First-principles data

rev-vdW-DF2 predicts that trigonal ZrHf2Se4Te2 (space group P3m1) ((0001) plane strained biaxially by +1%) has a calculated bandgap energy of 0.0 eV.

GW (G0W0 from PBE) gives cubic NiHfGe (space group F-43m) ((001) plane strained biaxially by +1%) a calculated bandgap energy of 1.1 eV.

GFN1-xTB (tight binding) predicts that monoclinic ordered Hf0.25Ti0.75O2 (space group C2/m) ((100) plane strained biaxially by +1%) has a calculated bandgap energy of 1.4 eV.

HSE06@PBE predicts that trigonal Ga3PAs2 (space group P3m1) (+0.75% shear deformation between [0001] and [1-100]) has a calculated bandgap energy of 1.3 eV.

HSE06 gives MgMnSe2 (space group P-4m2) a calculated bandgap energy of 3.4 eV.

Experiment gives CsGeI3 (perovskite) a band gap of 1.63 eV. r2SCAN predicts that cubic CsGeI3 (space group Pm-3m) has a calculated bandgap energy of 0.6 eV.

HSE06@PBE gives orthorhombic HfSi2O6 (space group C222) a calculated bandgap energy of 6.6 eV.

Measurements on unstrained W0.5Mo0.5S2 (alloy, P63/mmc) find a band gap of 1.4 eV (photoluminescence at ambient conditions). GW (G0W0 from PBE) gives hexagonal ordered W0.5Mo0.5S2 (space group P-6m2) ((0001) plane strained biaxially by -3%) a calculated bandgap energy of 1.3 eV.

GW (G0W0 from PBE) predicts that HfPtSe4 (space group P2/m) has a calculated bandgap energy of 0.8 eV.

HSE06 predicts that a freestanding sheet of ZnGeI4 has a calculated bandgap energy of 2.4 eV.

PBE predicts that tetragonal ordered Ge0.125Si0.875 (space group I-42m) ((001) plane strained biaxially by -1.5%) has a calculated bandgap energy of 0.4 eV.

PBEsol predicts that hexagonal tin monocarbide (space group P63mc) (uniaxially strained by +3% along [1-100]) has a calculated bandgap energy of 0.7 eV.